Calculated properties

orthorhombic (H3O)F (space group Pnma, orthorhombic); r2SCAN+rVV10; nearest neighbours (O–H) 1.03 Å; nearest neighbours (H–F) 1.42 Å
orthorhombic C9H8OS (space group P212121, orthorhombic); r2SCAN+rVV10; mean Bader basin volume (C) 12.1 Å³; mean Bader basin volume (H) 6.3 Å³; mean Bader basin volume (O) 18.8 Å³; mean Bader basin volume (S) 17.2 Å³
tetragonal La4Ge2Sb (space group I-42d, tetragonal); DFT-r2SCAN; bulk modulus 52 GPa
tetragonal La-Pd-Au-Zn compound La2Pd4AuZn3 (space group P-4m2, tetragonal); DFT-r2SCAN; resistivity times mean free path along worst axis 16.5 ×10⁻¹⁶ Ω m²
Zr4TiZn (space group Cmmm); DFT-r2SCAN; interband ε2 (3 eV) 15; interband ε2 (5 eV) 8.2
orthorhombic Sr-Mg-Rh compound SrMg2Rh (space group Cmcm, orthorhombic); DFT-r2SCAN; formation energy -0.33 eV/atom
orthorhombic barium plutonium titanium oxide BaPuTi2O6 (space group Pmmm, orthorhombic); DFT-HSE06; sizes of the largest moments within atomic spheres (Pu) 4.66 μB; sizes of the largest moments within atomic spheres (Ti) 0.34 μB
Ca2NiSn8 (space group P4/mmm); DFT-r2SCAN; formation energy -0.24 eV/atom
tetragonal barium vanadium oxide Ba3VO5 (space group P4/ncc, tetragonal); r2SCAN+U; electron density of states mass 3.0 m_e; effective density of conduction states at 300 K 1.3e+20 per cm³; distance to the next conduction band of its spin 0.00 eV; hole density of states mass 26 m_e; effective density of valence states at 300 K 3.4e+21 per cm³; distance to the next valence band of its spin 0.00 eV
hexagonal Tm-Pd-In compound TmPdIn (space group P-62m, hexagonal); DFT-r2SCAN; mean Bader basin volume (Tm) 16.1 Å³; mean Bader basin volume (Pd) 24.2 Å³; mean Bader basin volume (In) 22.7 Å³
monoclinic Ag-Au-Al compound Ag3Au8Al2 (space group P2/m, monoclinic); DFT-r2SCAN; interband ε2 (0.5 eV) 108; interband ε2 (0.75 eV) 59; interband ε2 (1 eV) 34; interband ε2 (1.25 eV) 21; interband ε2 (1.5 eV) 14; interband ε2 (2 eV) 9.3
tetragonal rubidium platinum iodide Rb2PtI4 (space group I4/mmm, tetragonal); r2SCAN+rVV10; distance to the next valence band 0.00 eV
monoclinic Ca-Ni-Zn compound Ca8Ni2Zn (space group Cm, monoclinic); DFT-r2SCAN; quadrupole coupling size (Zn) 5.48 MHz; highest NQR line (Zn) 1.50 MHz
Hf6NiP2 (space group P-62m); DFT-r2SCAN; colour CIELAB (L*) 77; colour CIELAB (a*) 3; colour CIELAB (b*) 3; colour CIELAB (C*) 4
tetragonal rhodium uranium oxide Rh2UO6 (space group P42/mnm, tetragonal); DFT-HSE06; calculated least direct gap 2.19 eV; calculated band gap with spin-orbit coupling 1.95 eV; calculated least direct gap with spin-orbit coupling 2.06 eV
tetragonal CaTaO2N (calcium tantalum oxynitride) (space group I4/mcm, tetragonal); DFT-HSE06; calculated band gap 2.34 eV; vs measured: CaTaO2N (alloy, Pnma): band gap 2.6 eV
trigonal cesium scandium plutonium bromide CsScPuBr6 (space group P312, trigonal); r2SCAN+U; electrons per atom (filled shells, Cs 5p) 6.0; band centre from the valence band top (filled shells, Cs 5p) -10.04 eV; electrons per atom (filled shells, Sc 3d) 1.6; electrons per atom (filled shells, Pu 6d) 1.5; electrons per atom (filled shells, Pu 5f) 5.7; band centre from the valence band top (filled shells, Pu 5f) -0.97 eV
BaYCuTe3 (space group Cmcm); r2SCAN+rVV10; elastic constant (C11) 86.7 GPa; elastic constant (C12) 30.8 GPa; elastic constant (C13) 17.3 GPa; elastic constant (C22) 58.8 GPa; elastic constant (C23) 26.4 GPa; elastic constant (C33) 85.8 GPa
La4Ag2N (space group I4/mmm); DFT-r2SCAN; interband ε2 (3 eV) 6.5; interband ε2 (5 eV) 6.1
Rb5SmO4 (space group Pmmn); r2SCAN+rVV10 shifted to the HSE06 gap; refractive index at long wavelengths 1.71; electronic permittivity 2.92; refractive index at 589 nm 1.75; birefringence at long wavelengths 0.024; birefringence at 589 nm 0.028; Abbe number 24
orthorhombic calcium platinum arsenide Ca3Pt4As4 (space group Pmmm, orthorhombic); DFT-r2SCAN; mean Bader charge (Ca) 1.47 e; mean Bader charge (Pt) -0.75 e; mean Bader charge (As) -0.35 e
hexagonal Sc-Cu-Al compound Sc2Cu3Al (space group P63/mmc, hexagonal); DFT-r2SCAN; elastic constant (C11) 198 GPa; elastic constant (C12) 64.6 GPa; elastic constant (C13) 66.5 GPa; elastic constant (C33) 207 GPa; elastic constant (C44) 44.0 GPa
orthorhombic Sr-Ni-Sn compound SrNi6Sn6 (space group Immm, orthorhombic); DFT-r2SCAN; states at the Fermi level per eV per atom of its element (Sr 4d) 0.57; states at the Fermi level per eV per atom of its element (Ni 3d) 0.75; states at the Fermi level per eV per atom of its element (Sn 5s) 0.070; states at the Fermi level per eV per atom of its element (Sn 5p) 0.32
orthorhombic sodium thallium tin chloride NaTl2SnCl5 (space group Cmc21, orthorhombic); r2SCAN+rVV10; nearest neighbours (Sn–Cl) 2.65 Å; nearest neighbours (Na–Cl) 2.67 Å; nearest neighbours (Tl–Cl) 2.98 Å